Calculated properties

DFT-PBEsol run on SrP2PtO6 (space group R-3), on the lattice of SrB2PtO6 finished: calculated bandgap energy = 1.57 eV
DFT (r2SCAN) run on tetragonal Ag8Pb (space group I4/mmm) (remark: doubtful) finished: D(E) averaged from about 0.2 eV below to about 0.2 eV above EF = 0.218 states/eV per atom
DFT (r2SCAN) run on tetragonal Pd8SeS (space group P-4), under uniaxial strain of -0.8% in the [100] direction finished: D(E) averaged from about 0.2 eV below to about 0.2 eV above EF = 0.479 states/eV per atom, strain energy per atom = 0.385 meV/atom, applied uniaxial stress (σ > 0 for tension) = -1.003 GPa
MS1 run on HP3-SiS2, at 3 GPa finished: mh* (harmonic average over directions) = 1.089 m₀
optB88-vdW run on rhombohedral NbMoS4 (space group R3m) finished: calculated bandgap energy = 0.00 eV
DFT (r2SCAN) run on monoclinic Hf2O3 (space group C2/m) finished: D(E) averaged from about 0.2 eV below to about 0.2 eV above EF = 0.322 states/eV per atom, Hill-averaged shear modulus GH = 64.74 GPa, E_VRH = 171.2 GPa, ν (Hill average) = 0.322, longitudinal acoustic velocity (polycrystalline average) = 4.859 km s⁻¹, transverse sound velocity vt of the polycrystalline aggregate = 2.488 km s⁻¹
DFT (r2SCAN) run on Sn3MgO4 (space group Amm2) (remark: doubtful: it includes the strain energy of another functional's geometry) finished: formation energy from the elements = -1.64 eV atom⁻¹
DFT-PBEsol run on orthorhombic ScFeC2 (space group Amm2) finished: D(E) averaged from about 0.2 eV below to about 0.2 eV above EF = 0.552 states/eV per atom, avg. Fermi velocity vF = 2.276 10⁵ m/s, spin polarization near EF = -26.37 %, largest local spin magnetic moment μ_spin = 0.826 μB
DFT-PBEsol run on monoclinic V2InO6 (space group C2/m), (001)-plane biaxial strain: +0.75% finished: mean atomic volume = 11.4 Å^3/atom
DFT (r2SCAN) run on tetragonal Cu8Ge (space group I4/mmm), +1% (001) biaxial strain, out-of-plane dimension fixed finished: D(E) averaged from about 0.2 eV below to about 0.2 eV above EF = 0.278 states/eV per atom, strain energy per atom = 1.994 meV/atom, ⟨σ∥⟩ (tension positive) = 3.094 GPa
DFT-PBEsol run on hexagonal Cu2NI (space group P-6m2) finished: mean atomic volume = 17.8 Å^3/atom
DFT (r2SCAN) run on Ta3PdAu2 (space group P4/mmm) finished: formation energy from the elements = -0.12 eV atom⁻¹
PET-MAD-S 1.6 (machine-learned potential) run on tetragonal Ti4AgAl5 (space group P4/mmm), under uniaxial strain of +0.8% in the [001] direction finished: mean atomic volume = 16.1 Å^3/atom
optB88-vdW run on rhombohedral CS14 (space group R-3m), at 0.5 GPa finished: mh* (harmonic average over directions) = 3.219 m₀
DFT-PBEsol run on tetragonal Cr5B3 (space group I4/mcm), (001)-plane biaxial strain: -1.5% finished: D(E) averaged from about 0.4 eV below to about 0.4 eV above EF = 0.789 states/eV per atom, strain energy per atom = 8.015 meV/atom, ⟨σ∥⟩ (tension positive) = -9.590 GPa
DFT-PBEsol run on MgHf2N (space group R-3m), started as C2/m finished: mean atomic volume = 16.8 Å^3/atom
DFT-PBEsol run on orthorhombic Be5STe4 (space group Imm2) finished: calculated bandgap energy = 1.45 eV
DFT (r2SCAN) run on orthorhombic Cr3C2 (space group Cmcm), under uniaxial strain of -1.2% in the [010] direction finished: mean atomic volume = 8.8 Å^3/atom; vs lab value: unstrained Cr3C2 (Pnma): volume 8.98 Å³/atom (diffraction)
DFT-PBEsol run on hcp Cu, (0001)-plane biaxial strain: +1.5% finished: mean atomic volume = 11.6 Å^3/atom; vs lab value: unstrained Cu (Fm-3m): volume 11.81 Å³/atom (diffraction)
PET-OMAD-S (machine-learned potential) run on orthorhombic In2Ga2Te3S (space group Cmmm) finished: largest normal-mode wavenumber at the simulation cell's Brillouin-zone center = 329.0 cm⁻¹, configurational energy (Fmm2 ordering taken as zero) = -5.187 meV/atom
vdW-DF2 run on tetragonal HfCo6Sn (space group P4/mmm) finished: D(E) averaged from about 0.2 eV below to about 0.2 eV above EF = 1.395 states/eV per atom, spin polarization near EF = -70.68 %, largest local spin magnetic moment μ_spin = 1.126 μB
SevenNet-0 (machine-learned potential) run on Mg2Zn3Se3Te2 (space group R3m) finished: formation energy from the elements = -0.79 eV atom⁻¹
rev-vdW-DF2 run on Ba3Au2P4 (space group C2/m) (remark: doubtful) finished: D(E) averaged from about 0.2 eV below to about 0.2 eV above EF = 0.337 states/eV per atom
r²SCAN+D3(BJ) run on orthorhombic PF3 (space group Ama2) finished: calculated bandgap energy = 6.18 eV
DFT (r2SCAN) run on trigonal NaLiAgF6 (space group P-31c) finished: mean atomic volume = 12.6 Å^3/atom
PET-OMat-S (machine-learned potential) run on tetragonal Fe3B (space group I-42m), (001)-plane biaxial strain: -1.5% finished: strain energy per atom = 4.649 meV/atom, ⟨σ∥⟩ (tension positive) = -5.204 GPa
DFT (r2SCAN) run on monoclinic CdZn4SeTe4 (space group Cm), sheared by +3.6% between the [0001] and [1-100] axes finished: mh* (harmonic average over directions) = 0.306 m₀, strain energy per atom = 2.218 meV/atom, σ_shear = 0.675 GPa
DFT (r2SCAN) run on monoclinic Ag9Cu (space group C2/m) finished: mean atomic volume = 16.8 Å^3/atom
DFT-PBEsol run on tetragonal Ni3In4Sn (space group P4mm), under uniaxial strain of +0.75% in the [110] direction (remark: doubtful) finished: D(E) averaged from about 0.2 eV below to about 0.2 eV above EF = 0.479 states/eV per atom
DFT (LDA) run on tetragonal Pd7Co (space group I4/mmm) (remark: not the ground state) finished: D(E) averaged from about 0.4 eV below to about 0.4 eV above EF = 1.609 states/eV per atom, largest local spin magnetic moment μ_spin = 2.074 μB
DFT-PBEsol run on tetragonal B4P3As (space group I-42m) finished: calculated bandgap energy = 1.08 eV
DFT-PBEsol run on rhombohedral HgAl4As4Se (space group R3m) finished: electron effective mass m* = 0.09 m₀